Simulation summary

Crystal & Space group & System & Method & Remark & Highest-frequency Γ mode without LO–TO splitting [cm^-1] & experiment \\
\hline
trigonal Pb2AuNi & P-3m1 & - & vdW-DF2 & without LO-TO splitting & 142 & - \\
monoclinic HgHf2I2Br2 & C2/m & constrained to the Ti2HgI2Br2 lattice & PET-OMAD-S (machine-learned potential) & without LO-TO splitting & 192 & - \\
monoclinic Pb2SiGe3 & Cm & constrained to the Sn2SiGe3 lattice & DFT (PBEsol) & without LO-TO splitting & 391 & - \\
hexagonal KGaO2 (potassium metagallate) & P63/mmc & - & DFT (PBEsol) & without LO-TO splitting & 579 & - \\
monoclinic FeCr2S4 (iron chromium sulfide) & C2/m & -2.4% (001) biaxial strain & SevenNet-0 (machine-learned potential) & without LO-TO splitting & 443 & unstrained FeCr2S4 (cubic spinel, Fd-3m): highest zone-centre phonon 380 cm⁻¹ (single crystal, FIR reflectivity) \\
TiWCN & I41md & - & DFT (PBEsol) & without LO-TO splitting & 687 & - \\
orthorhombic HgNa2SiS2Se2 & Fmm2 & - & HSE06 hybrid DFT & without LO-TO splitting & 500 & - \\
trigonal RuW3NbC5 & P3m1 & - & DFT (PBEsol) & without LO-TO splitting & 746 & - \\
orthorhombic MnCu2GeS2Te2 & Fmm2 & - & DFT (PBEsol) & without LO-TO splitting & 310 & - \\
rhombohedral YRbSTe & R3m & constrained to the CsYSTe lattice & HISS & without LO-TO splitting & 238 & - \\
orthorhombic Pd5Mo & Cmmm & - & MACE-MPA-0 (machine-learned potential) & without LO-TO splitting & 197 & - \\
trigonal Ti3SeO5 & P31m & - & HSE06+D3 & without LO-TO splitting & 653 & - \\